La2TiCoO6 (Fm-3m), at 8 GPa by DFT-r2SCAN (remark: doubtful: the run may have ended in a false, metastable or unconverged electronic or spin state) -> V/N 12 Å3/atom
Al2NP (Pmn2_1, no. 31) by PBE+D3(BJ) (remark: doubtful) -> m_e* 0.26 m₀
Ti6CN5 (C2/m, no. 12) by DFT-PBE -> density of states N(E) averaged over approximately E_F ± 0.4 eV 0.375 states/eV per atom
TiZrPb2O6 (Pmm2, no. 25) by PW91 -> V/N 14 Å3/atom
smithsonite (ZnCO3), +0.5% strain applied along the [1-100] axis by DFT-PBEsol -> unit-cell edge length a 4.672 Å, unit-cell parameter c 14.85 Å, ρ_calc 4.466 g cm⁻³, ⟨d_NN⟩ 1.452 Å, minimum first-shell distance around Zn 2.098 Å, longest Zn–neighbour distance in the first coordination sphere 2.110 Å; vs experiment: unstrained ZnCO3 (calcite type (smithsonite), R-3c): a = 4.653, c = 15.025 Å (299 K, X-ray diffraction); unstrained ZnCO3 (smithsonite, R-3c): density = 4.3 g/cm³
Ru2Rh (C2/c), -1.2% uniaxial strain along [001] by rVV10 -> density of states N(E) averaged over approximately E_F ± 0.2 eV 0.894 states/eV per atom
InAl2P3 (Cm) by DFT-PBEsol -> unit-cell edge length a 14.69 Å, unit cell dimension b 3.951 Å, unit-cell parameter c 9.433 Å, ρ_calc 3.299 g cm⁻³, ⟨d_NN⟩ 2.392 Å, lattice angle β of the conventional cell 105.7 degrees
RhRu3 (P-6m2, no. 187), (0001) in-plane biaxial strain of -0.5% by DFT-PBE -> lowest optical phonon frequency at Γ (imaginary shown as negative) 122.7 cm^-1
AlGaLi2Ge2 (R3m, no. 160) by DFT-PBE (remark: without LO-TO splitting) -> highest Γ-point phonon frequency 360 cm^-1
ordered Mg0.5Zn0.5O (P-6m2, no. 187), +0.8% strain applied along the [0001] axis by GW (G₀W₀@PBEsol) -> computed E_g (direct) 3.777 eV; vs experiment: Mg0.5Zn0.5O (alloy, P63mc): band gap = 4.5 eV (film)
NaCl-type TlI by PET-OMAD-S (machine-learned potential) (remark: doubtful: it includes the strain energy of another functional's geometry) -> E − E(Cmcm) 3.40 meV per atom
Ru6Ge2Si (P-6), -1% biaxial strain in the (0001) plane by DFT-r2SCAN -> computed bandgap 0.0 eV